DFT results

Crystal	Symmetry	System	Method	Remark	Volume [Å³ per atom]	experiment
BaSrPBr	R3m	-	r2SCAN meta-GGA	-	34.8	-
Ta2Fe2Ir3Rh	Fmmm	-	MACE-MPA-0 (machine-learned potential)	-	14.4	-
SrCdSn	P63mc	-	r2SCAN meta-GGA	-	29.3	-
Co2Fe7	P-31m	-	r2SCAN meta-GGA	doubtful: the cells may be in different spin or electronic states, so their differences needn't come from the stated change	9.9	-
CsVOCl4	C2	-	r2SCAN meta-GGA	-	28.0	-
BaAuO2	C2/m	-	PBEsol+D3	-	17.5	-
chalcopyrite zinc silicon nitride	-	-1% (001) biaxial strain	r2SCAN meta-GGA	-	10.1	-
MoNi5	P4/mmm	-	r2SCAN meta-GGA	-	11.4	-
ordered Cs1.5Li1.5As	R-3m	-	HSE06 hybrid DFT	-	34.3	-
Zr2InAs	R3m	-	HSE06 hybrid DFT	-	22.3	-
YScPt	P4/nmm	-	r2SCAN meta-GGA	-	23.2	-
Ta2CO	P3m1	-	HSE06 hybrid DFT	-	13.5	-
Ir2Cu2Pt	C2/m	-	r2SCAN meta-GGA	-	13.5	-
Ag2CuAsTe4	I-4	-	r2SCAN meta-GGA	-	29.7	-
Al4NP2As	Pmm2	-1% uniaxial strain along [001]	DFT-LDA	-	17.4	-
cubic mercury(II) fluoride	-	-	r2SCAN meta-GGA	-	14.3	volume 14.17 Å³/atom (diffraction)
Sb2Se2BrCl	Cm	-	DFT-LDA	-	27.3	-
Sc2Se	P4/nmm	-	HSE06 hybrid DFT	-	22.0	-
SnGe3S2Se2	R3m	-0.5% (0001) biaxial strain	DFT-LDA	-	21.2	-
NaMgAs	F-43m	-	WC	-	23.1	NaMgAs (P4/nmm): volume 23.18 Å³/atom (diffraction)
Ag3NbS2TeSe	Cm	-1% (001) biaxial strain	SevenNet-0 (machine-learned potential)	-	29.6	-
3C-gallium(III) phosphide	-	-	AFQMC	-	20.1	volume 20.24 Å³/atom (diffraction)
ordered W0.5Mo0.5	P21/m	-	PET-OMAD-S (machine-learned potential)	-	15.5	-
RbGaPH	P63mc	-	r2SCAN meta-GGA	-	21.5	-